Within r²SCAN, a substitutional gallium impurity at the cadmium site (GaCd) in Cd2ZnSe3 (Imm2) (1 in 10) is found to have a calculated widest gap near the Fermi level of 1.071 eV and a calculated gap between filled and empty levels of 0.000 eV. As measured, undoped Cd2ZnSe3 (alloy, P63mc) has a band gap of 1.99 eV (295 K, photoluminescence).
Within DD-RSH-CAM, Sr2AlNbO6 (Fm-3m) is found to have a calculated widest gap near the Fermi level of 5.816 eV and a calculated gap between filled and empty levels of 5.816 eV.
Within MVS, a substitutional nitrogen impurity at the oxygen site (NO) (next to 4 Gd) in Gd6MoO12 (R-3) (8.33% N) (remark: doubtful) is found to have a calculated widest gap near the Fermi level of 2.191 eV and a calculated gap between filled and empty levels of 0.797 eV.
Within HSE06, YInO3 (P6_3cm) is found to have a calculated widest gap near the Fermi level of 3.553 eV and a calculated gap between filled and empty levels of 3.553 eV. Experiment gives it a band gap of 3.8 eV (powder, diffuse reflectance edge).
Al21Si2P10As9 (P1) (middle pair) was studied in HSE06, where its calculated widest gap near the Fermi level equals 1.558 eV and its calculated gap between filled and empty levels equals 0.000 eV.
A substitutional barium impurity at the rubidium site (BaRb) (next to 2 Br and 4 Cl) in Rb4Cl3Br (I4/mmm) (1 in 16) was studied in HSE06 (remark: doubtful: the k-mesh, or the interpolation on it, may be too coarse), where its calculated widest gap near the Fermi level equals 5.346 eV and its net spin moment of the cell equals 1 μB.
Se substituting for I in CsGeBrI2 (P1) (1 in 14) was studied in OFR2, where its calculated widest gap near the Fermi level equals 0.960 eV and its calculated gap between filled and empty levels equals 0.000 eV.
Within HSE06, SrLaFeSnO6 (Pc) (remark: not the ground state) is found to have a calculated widest gap near the Fermi level of 3.262 eV, a calculated gap between filled and empty levels of 3.262 eV and a largest spin moment on one atom of 4.179 μB.